When Cd3STe2 (P3m1) is calculated with DFT-HSE06, the volume is 32 Å^3/atom.
We ran DFT-r2SCAN on N4Nb3Ti (Pm-3m) and found that its volume is 10 Å^3/atom.
As measured, CaZnSiO4·H2O (Cc) has a volume of 10.56 Å³/atom (diffraction). We ran r²SCAN+rVV10 on clinohedrite (CaZnSiO4·H2O) and found that its volume is 11 Å^3/atom.
We ran DFT-r2SCAN on PdSc4Zn3 (Im-3m) and found that its volume is 18 Å^3/atom.
We ran r²SCAN+rVV10 on In2O6SnZn (R3) and found that its volume is 12 Å^3/atom.
In the lab, S2Si (I-42d) shows a volume of 21.34 Å³/atom (diffraction). When S2Si (Fd-3m) is calculated with DFT-r2SCAN, the volume is 18 Å^3/atom.
Experimentally, K2Ta3Cl9 (C2/m) has a volume of 25.31 Å³/atom (293 K, diffraction). We ran DFT-r2SCAN on K2Ta3Cl9 (C2/m) and found that its volume is 26 Å^3/atom.
When Au4NaSr2 (P-1) is calculated with DFT-r2SCAN, the volume is 25 Å^3/atom.
We ran r²SCAN+rVV10 on AgAlSeS (Cc) and found that its volume is 23 Å^3/atom.
We ran DFT-r2SCAN on Sc3Zn3N (Fd-3m) and found that its volume is 15 Å^3/atom.
We ran r²SCAN0 on ScNb2O6 (P21/c) and found that its volume is 12 Å^3/atom.
When La2O4Zn (Cmce) is calculated with HSEsol, the volume is 14 Å^3/atom.